{"compound": "La2InGaO6", "space_group": "P21/c", "method": "r2SCAN", "mean atomic volume [Å³/atom]": 13.0}
{"compound": "ZrVMo", "space_group": "Imma, no. 74", "method": "r2SCAN", "mean atomic volume [Å³/atom]": 17.4}
{"compound": "YAuAl", "space_group": "Pnma, no. 62", "method": "r2SCAN", "mean atomic volume [Å³/atom]": 20.7}
{"compound": "FeSn2(CN)6", "space_group": "P-3, no. 147", "method": "r2SCAN+rVV10", "mean atomic volume [Å³/atom]": 15.3}
{"compound": "Ti4WMn5", "space_group": "P4/mmm, no. 123", "method": "r2SCAN", "mean atomic volume [Å³/atom]": 13.4}
{"compound": "Co2MnSe4", "space_group": "Fd-3m, no. 227", "method": "r2SCAN", "mean atomic volume [Å³/atom]": 18.8}
{"compound": "RbLiHg2Cl6", "space_group": "R-3, no. 148", "method": "r2SCAN+rVV10", "mean atomic volume [Å³/atom]": 29.4}
{"compound": "Na3TiP3O9N", "space_group": "P1, no. 1", "method": "r2SCAN+U", "mean atomic volume [Å³/atom]": 12.7, "expt.": "Na3TiP3O9N (P213): volume = 12.60 Å³/atom (298 K, diffraction)"}
{"compound": "Fr3PbHg2F9", "space_group": "P-3m1, no. 164", "method": "r2SCAN", "mean atomic volume [Å³/atom]": 20.6}
{"compound": "NiPtCuSn", "space_group": "Pmmm, no. 47", "method": "r2SCAN", "mean atomic volume [Å³/atom]": 14.3}
{"compound": "K3Tl3AgBr8", "space_group": "C2/m, no. 12", "method": "r2SCAN+rVV10", "mean atomic volume [Å³/atom]": 36.7}
{"compound": "Ti2CoIr", "space_group": "Fm-3m, no. 225", "method": "r2SCAN", "mean atomic volume [Å³/atom]": 14.2}